First-principles data

## Cu2Rb3I5 [Immm]
HSE06 results
maximum zone-centre phonon frequency ω_max of the modelled cell: 158.3 cm⁻¹

## AlRu2Hf [R-3m]
PET-OMat-S (machine-learned potential) results
maximum zone-centre phonon frequency ω_max of the modelled cell: 276.6 cm⁻¹

## fluorite-type PbF2
PBEsol results
maximum zone-centre phonon frequency ω_max of the modelled cell: 325.7 cm⁻¹

## GaAl3N2PAs [Cm]
SevenNet-l3i5 (machine-learned potential) results
maximum zone-centre phonon frequency ω_max of the modelled cell: 547.8 cm⁻¹
alloy formation enthalpy from the I-42m parent compounds Ga4N2PAs and Al4N2PAs: -16.86 meV per atom

## AgCu3KCs3 [Pmm2]
PET-OMAD-S (machine-learned potential) results
maximum zone-centre phonon frequency ω_max of the modelled cell: 242.5 cm⁻¹
alloy formation enthalpy from the Pmm2 parent compounds Cs4Cu3Ag and K4Cu3Ag: 5.397 meV per atom

## Na2S [Pnma]
r2SCAN results
maximum zone-centre phonon frequency ω_max of the modelled cell: 261.4 cm⁻¹

## LuScSe2O6F2 [Pm]
HSE06 results
maximum zone-centre phonon frequency ω_max of the modelled cell: 907.6 cm⁻¹

## SnSi4Ge2C [Cm]
GFN1-xTB (tight binding) results
maximum zone-centre phonon frequency ω_max of the modelled cell: 620.7 cm⁻¹
alloy formation enthalpy from the Cm parent compounds SnSi6C and SnGe6C: -96.23 meV per atom

## SbAsTe2Se [Cm]
rVV10 results
maximum zone-centre phonon frequency ω_max of the modelled cell: 204.8 cm⁻¹
alloy formation enthalpy from the C2/m parent compounds SbAsTe3 and SbAsSe3: -1.705 meV per atom

## half-Heusler MgCuSb
MACE-MPA-0 (machine-learned potential) results
maximum zone-centre phonon frequency ω_max of the modelled cell: 193.2 cm⁻¹

## Lu3K3Se2S4 [C2/m]
HSE06 results
maximum zone-centre phonon frequency ω_max of the modelled cell: 264.2 cm⁻¹
alloy formation enthalpy from the P-3m1 parent compounds KLuSe2 and KLuS2: 4.697 meV per atom

## Bi2Sn2TeS4 [Cm]
SevenNet-l3i5 (machine-learned potential) results
maximum zone-centre phonon frequency ω_max of the modelled cell: 215.1 cm⁻¹
alloy formation enthalpy from the Cm parent compounds Sn2Bi2Te5 and Sn2Bi2S5: 1.269 meV per atom

## ordered Mg2Si0.5Ge0.5O4 [I-4]
r2SCAN results
maximum zone-centre phonon frequency ω_max of the modelled cell: 906.8 cm⁻¹
alloy formation enthalpy from the I-42d parent compounds Mg2SiO4 and Mg2GeO4: 5.058 meV per atom

## ZnSe [Cm]
PBEsol results
maximum zone-centre phonon frequency ω_max of the modelled cell: 226.9 cm⁻¹

## K2IBr3 [C2/m]
r2SCAN results
maximum zone-centre phonon frequency ω_max of the modelled cell: 181.1 cm⁻¹

## PbCaAg2Br6 [R3]
r2SCAN results
maximum zone-centre phonon frequency ω_max of the modelled cell: 178.9 cm⁻¹

## LiAgZnBr4 [I-4]
r2SCAN results
maximum zone-centre phonon frequency ω_max of the modelled cell: 296.1 cm⁻¹
alloy formation enthalpy from the I-4 parent compounds Ag2ZnBr4 and Li2ZnBr4: 2.745 meV per atom

## Sr2Bi3 [C2/m]
MACE-MPA-0 (machine-learned potential) results
maximum zone-centre phonon frequency ω_max of the modelled cell: 112.3 cm⁻¹

## Sc4S3O4 [Amm2]
PBEsol results
maximum zone-centre phonon frequency ω_max of the modelled cell: 596.0 cm⁻¹

## Sr9PN5 [Cm]
HSE06 results
maximum zone-centre phonon frequency ω_max of the modelled cell: 476.5 cm⁻¹
alloy formation enthalpy from the C2/m parent compounds Sr3N2 and Sr3P2: 29.11 meV per atom

## CuLuSrS3 [Cmcm]
PBEsol results
maximum zone-centre phonon frequency ω_max of the modelled cell: 306.8 cm⁻¹

## FeRbSe2 [C2/c], (010) in-plane biaxial strain of -0.8%
PBEsol results
maximum zone-centre phonon frequency ω_max of the modelled cell: 320.2 cm⁻¹
maximum site-projected spin moment: 2.711 Bohr magnetons
ΔE vs. the undeformed cell: 0.653 meV per atom
direction-averaged in-plane stress σ_ip (positive for tension): -0.481 GPa
experiment: unstrained FeRbSe2 (C2/c): ordered moment = 2.66 μB (for Fe, moment perpendicular to chain)

## CuCrO2 [Cmcm], +3% uniaxial strain along [100]
r2SCAN results
maximum zone-centre phonon frequency ω_max of the modelled cell: 739.6 cm⁻¹
maximum site-projected spin moment: 2.562 Bohr magnetons
ΔE vs. the undeformed cell: 6.516 meV per atom
stress along the uniaxial loading direction (positive for tension): 6.388 GPa
experiment: CuCrO2 (R-3m): ordered moment = 2.8 μB (for Cr, give or take 0.2, the largest moment of an elliptical helix, at 5 K, by neutron diffraction, on a single crystal)

## Cs2TaOBr4Cl [I4mm]
r2SCAN results
maximum zone-centre phonon frequency ω_max of the modelled cell: 932.2 cm⁻¹
alloy formation enthalpy from the I4mm parent compounds Cs2TaOCl5 and Cs2TaOBr5: 7.231 meV per atom

## ordered Zn0.75Hg0.25S [Amm2]
PET-OMAD-S (machine-learned potential) results
maximum zone-centre phonon frequency ω_max of the modelled cell: 342.1 cm⁻¹
alloy formation enthalpy from the P42/mnm parent compounds ZnS and HgS: 21.45 meV per atom

## Ag3Pt [Pm-3m]
EAM (force field) results
maximum zone-centre phonon frequency ω_max of the modelled cell: 208.5 cm⁻¹

## tetragonal perovskite SnSrO3
PBEsol+U+D3(BJ)-ATM results
maximum zone-centre phonon frequency ω_max of the modelled cell: 759.5 cm⁻¹

## BiCd2Ca2K4Sb3 [Fmm2]
HSE06 results
maximum zone-centre phonon frequency ω_max of the modelled cell: 207.1 cm⁻¹
alloy formation enthalpy from the P-4m2 parent compounds K2CaCdSb2 and K2CaCdBi2: 0.937 meV per atom

## NiPtGeO6 [Cm]
r²SCAN+rVV10 results
maximum zone-centre phonon frequency ω_max of the modelled cell: 642.7 cm⁻¹
alloy formation enthalpy from the C2/m parent compounds Ni2GeO6 and Pt2GeO6: 12.07 meV per atom

## ordered Ga0.5Al0.5P0.75As0.25 [Fmm2]
PBEsol results
maximum zone-centre phonon frequency ω_max of the modelled cell: 431.5 cm⁻¹

## Sn2Pt2S4Te3Se [Cm]
r²SCAN+D3(BJ) results
maximum zone-centre phonon frequency ω_max of the modelled cell: 314.8 cm⁻¹
alloy formation enthalpy from the P2/m parent compounds SnPtS2Te2 and SnPtS2Se2: 2.786 meV per atom

## LaS2 [Pma2]
PBEsol results
maximum zone-centre phonon frequency ω_max of the modelled cell: 316.7 cm⁻¹